First-principles data

## Ba3UO6 (Fm-3m)
HSE06 results
calculated least direct gap: 4.04 eV

## CoMnF4 (P2/m, no. 10)
r2SCAN+U results
calculated least direct gap: 3.27 eV

## RaThBr6 (C2/m, no. 12)
HSE06 results
calculated least direct gap: 4.29 eV

## lithium boronitride (C2/m, no. 12)
HSE06 results
calculated least direct gap: 5.08 eV

## RbY2H7 (Cmmm, no. 65)
PBE results
calculated least direct gap: 2.39 eV

## lutetium oxide iodide (R-3m, no. 166)
HSE06 results
calculated least direct gap: 3.05 eV
density: 7.27 g/cm³
energy above competing phases: 74 meV/atom

## CoSb2-type rhodium diphosphide
HSE06 results
calculated least direct gap: 1.15 eV

## manganic fluoride (P312, no. 149)
r2SCAN+U results
calculated least direct gap: 1.82 eV

## YBiO2I2 (P4mm, no. 99)
HSE06 results
calculated least direct gap: 3.12 eV

## Sr3GaN3 (P63/m)
HSE06 results
calculated least direct gap: 1.55 eV
density: 4.65 g/cm³
energy above competing phases: -21 meV/atom
experimental value: density 4.616 g/cm³ (hexagonal, 235 K, calculated from X-ray cell)

## CaMg2AlN3 (P6_3mc, no. 186)
r2SCAN results
calculated least direct gap: 2.50 eV
experimental value: CaMg2AlN3 (hexagonal layered, split Al site, P63/mmc): band gap 3.54 eV (powder, 300 K, diffuse reflection spectroscopy)

## clinopyroxene NaGe2VO6
r2SCAN+rVV10 results
calculated least direct gap: 1.06 eV

## Tl3PaTe4 (I-43m)
HSE06 results
calculated least direct gap: 0.79 eV

## Ba3La4O9 (R3)
HSE06 results
calculated least direct gap: 4.66 eV

## Fr2HfI6 (Fm-3m, no. 225)
HSE06 results
calculated least direct gap: 3.08 eV

## Ba3CaBiI5 (Cmmm)
HSE06 results
calculated least direct gap: 1.41 eV

## Rb2CuAsSe4 (Fddd, no. 70)
r2SCAN+rVV10 results
calculated least direct gap: 0.48 eV

## lead selenohypodiphosphate (R-3, no. 148)
HSE06 results
calculated least direct gap: 2.07 eV

## Ba2ZrSnO6 (P4/mmm, no. 123)
HSE06 results
calculated least direct gap: 4.30 eV
experimental value: BaZr0.5Sn0.5O3 (alloy, Pm-3m): band gap 4.2 eV (UV-vis diffuse reflectance at room temperature)

## Y3Au3Sb4 (I-43d)
HSE06 results
calculated least direct gap: 1.13 eV

## half-Heusler LiMgBi (F-43m)
HSE06 results
calculated least direct gap: 1.07 eV
experimental value: band gap 0.4 eV (antifluorite type)

## RaMgGeTe4 (I-4)
HSE06+D3 results
calculated least direct gap: 0.86 eV
density: 5.58 g/cm³
energy above competing phases: 57 meV/atom

## Li2CrO3 (Ama2, no. 40)
r2SCAN+U results
calculated least direct gap: 1.99 eV

## aluminum oxide bromide (P2_1/c, no. 14)
r2SCAN+D4 results
calculated least direct gap: 4.14 eV

## Si4BC4S (P3m1)
HSE06 results
calculated least direct gap: 3.58 eV

## FeTh2S5 (C2/c, no. 15)
r2SCAN results
calculated least direct gap: 0.96 eV

## Hf(AsO4)Cl (C2/m, no. 12)
HSE06 results
calculated least direct gap: 5.15 eV

## Tl4TeO5 (P-1, no. 2)
HSE06 results
calculated least direct gap: 2.49 eV

## CaMn4O8 (C2/m)
r2SCAN+U results
calculated least direct gap: 1.62 eV

## rhombohedral CsGeCl3 (R3m)
HSEsol results
calculated least direct gap: 5.13 eV
density: 3.00 g/cm³
experimental value: CsGeCl3 (hexagonal): density 3.15 g/cm³ (298 K)

## RbPaS3 (Cmcm, no. 63)
HSE06 results
calculated least direct gap: 2.57 eV

## K2VAsO5 (Pm, no. 6)
HSE06 results
calculated least direct gap: 2.13 eV